Simulation summary

We ran PBEsol on Al2AsP (space group P-4m2) and found that its bulk elastic modulus is 79 GPa.

We ran PET-OMAD-S (machine-learned potential) on ScPd3 (space group Pm-3m, No. 221) (on the lattice of YPd3) and found that its bulk elastic modulus is 107 GPa.

We ran PBEsol on Cs3RbF4 (space group Pm-3m, No. 221) and found that its bulk elastic modulus is 26 GPa.

We ran PET-OMAD-S (machine-learned potential) on BeSO4 (space group I-4, No. 82) and found that its bulk elastic modulus is 32 GPa.

When TaZr2TiN4 (space group P4/mmm) is calculated with PET-OMat-S (machine-learned potential), the bulk elastic modulus is 267 GPa.

When TiAgGa2 (space group P3m1, No. 156) is calculated with MACE-MPA-0 (machine-learned potential) (remark: doubtful: the cell is unstable against strain in DFT), the bulk elastic modulus is 81 GPa.

When B2NP (space group P-4m2, No. 115) (-0.5% uniaxial strain along [001]) is calculated with PBEsol, the bulk elastic modulus is 234 GPa.

We ran PET-OMAD-S (machine-learned potential) on wurtzite AlP and found that its bulk elastic modulus is 82 GPa. In experiments on AlP (F-43m), the bulk modulus is 95 GPa.

We ran MACE-MPA-0 (machine-learned potential) on RbO3Cl (space group R3m, No. 160) (remark: doubtful: it relaxed to a cell whose proportions differ from the given one's by over 8%) and found that its bulk elastic modulus is 20 GPa.

We ran PBEsol on Li4Br3Cl (space group Pm-3m, No. 221) and found that its bulk elastic modulus is 30 GPa.

We ran PET-MAD-S 1.6+D3(BJ) (machine-learned potential) on Mg3STe2 (space group I-4m2, No. 119) and found that its bulk elastic modulus is 43 GPa.

When TaRuRhTi (space group P4mm, No. 99) is calculated with PBEsol, the bulk elastic modulus is 244 GPa.

We ran PBEsol on TaSiC2 (space group P-4m2, No. 115) and found that its bulk elastic modulus is 205 GPa.

When WTa2Pt (space group P4/mmm, No. 123) is calculated with r2SCAN, the bulk elastic modulus is 259 GPa.

We ran PET-MAD-S 1.6 (machine-learned potential) on HfWRuC (space group P-6m2, No. 187) and found that its bulk elastic modulus is 246 GPa.

We ran PET-OMAD-S (machine-learned potential) on CuRh (space group P4/mmm, No. 123) and found that its bulk elastic modulus is 219 GPa.

We ran PET-OMAD-S (machine-learned potential) on Sc2GaN3 (space group I4/mmm, No. 139) and found that its bulk elastic modulus is 204 GPa.

We ran PBEsol on zinc blende BP (space group F-43m, No. 216) (at 5 GPa) and found that its bulk elastic modulus is 188 GPa. Measurements on BP (zinc blende, F-43m) at ambient pressure find a bulk modulus of 174 GPa (powder, 300 K, XRD in diamond anvil cell).

When W3Ta (space group P42/mmc, No. 131) is calculated with PBEsol, the bulk elastic modulus is 288 GPa.

When Mo3Al (space group Pm-3m, No. 221) is calculated with PET-OMat-S (machine-learned potential), the bulk elastic modulus is 204 GPa.

We ran PET-OMat-S+D3(BJ) (machine-learned potential) on InAl2NAs2 (space group I-4m2, No. 119) and found that its bulk elastic modulus is 86 GPa.

We ran PET-OMAD-S (machine-learned potential) on InScN2 (space group P3m1) and found that its bulk elastic modulus is 139 GPa.

When zinc blende CdSe is calculated with PET-OMAD-S (machine-learned potential), the bulk elastic modulus is 51 GPa. When CdSe (P63mc) is measured, the bulk modulus is 53 GPa.

We ran PET-OMAD-S (machine-learned potential) on Ti2NbAl5 (space group P4/mmm, No. 123) and found that its bulk elastic modulus is 107 GPa.

We ran PET-OMAD-S (machine-learned potential) on PdAsSe (space group P213, No. 198) and found that its bulk elastic modulus is 103 GPa.

When cubic GaP is calculated with PET-OMAD-S (machine-learned potential), the bulk elastic modulus is 78 GPa. In the lab, GaP (F-43m) shows a bulk modulus of 89.3 GPa.

When Rb2BrCl (space group P4/mmm, No. 123) is calculated with PET-OMAD-S (machine-learned potential), the bulk elastic modulus is 15 GPa.

We ran PBEsol on ScAlN2 (space group P-4m2, No. 115) (+1% biaxial strain in the (001) plane) and found that its bulk elastic modulus is 165 GPa.

When NbTa2C3 (space group P-3m1) is calculated with PBEsol, the bulk elastic modulus is 336 GPa.

When SrGaGeH (space group P3m1, No. 156) (+1.5% biaxial strain in the (0001) plane) is calculated with PBEsol, the bulk elastic modulus is 46 GPa.

When NbRh (space group P4/mmm) is calculated with LDA, the bulk elastic modulus is 257 GPa.

When NbIr3 (space group Pm-3m, No. 221) is calculated with PET-OMAD-S (machine-learned potential), the bulk elastic modulus is 304 GPa.